crystal, space group, theory, cell volume per atom [Å³/atom], measured
Zn4GeO6, "P3, #143", HSE, 13.3, -
ZnRb2I4, "P21/m, #11", r2SCAN+rVV10, 42.6, -
Nb2Bi3YSrO11Te, "P21, #4", r2SCANh, 15.5, -
KNbB2O6, Pmn21, PBE0, 13.8, -
Pd5As2Se8, "C2/c, #15", r2SCAN+rVV10, 21.6, -
ordered Zr0.75Ti0.25O2, "I-42m, #121", r²SCAN, 11.1, -
Sm4Cu3MoO12, P21/m, r2SCAN+U, 13.6, -
Be3GeSiON4, "Imm2, #44", HSE, 8.3, -
Cs4OCl2, "Cmmm, #65", r2SCAN+rVV10, 44.0, -
As2TeO8, "P41, #76", r2SCAN+rVV10, 11.9, -
Mg13GeO12, "R-3m, #166", GGA-PBEsol, 10.0, -
HfIn6S8, "Fm-3m, #225", r²SCAN, 23.2, -
Cu14BaO8, "P3121, #152", r2SCANh, 14.0, -
cinnabar-type HgSe, -, r2SCAN+rVV10, 26.3, HgSe (F-43m): volume 28.07 Å³/atom (diffraction)
LiNaKAs, "P21/m, #11", r²SCAN, 25.7, -
CoNi6Zn, Fm-3m, r²SCAN, 10.8, -